DFT results

Crystal & Space group & experiment & Method & Volume [Å³/atom] \\
\hline
CsBiCdCl6 & P312, #149 & - & r2SCAN+rVV10 & 35 \\
K3NaAu2As2 & C2/m & - & r2SCAN+rVV10 & 28 \\
OsIrB2 & P-6m2, #187 & - & r²SCAN & 10 \\
PbInI5 & P4/n, #85 & - & r2SCAN+rVV10 & 43 \\
Li2CaSn & Fm-3m, #225 & - & r2SCAN+rVV10 & 20 \\
GeSb2O5 & Cmc21, #36 & - & r²SCAN & 14 \\
Na2TiTeO6 & Fm-3m, #225 & - & r2SCAN+rVV10 & 11 \\
K2OsO2(OH)4 & I4/mmm, #139 & volume 11.30 Å³/atom (173 K, diffraction) & r2SCAN+rVV10 & 10 \\
Mg2Co3Al2 & I4/mmm, #139 & - & r²SCAN & 13 \\
LiSbO3 & Pnna & volume 10.78 Å³/atom (diffraction) & r²SCAN & 11 \\
W2O2BrCl3 & Cm, #8 & - & r2SCAN+rVV10 & 20 \\
CaBe2Ge2 & I4/mmm & CaBe2Ge2 (P4/nmm): volume 16.03 Å³/atom (diffraction) & r²SCAN & 16 \\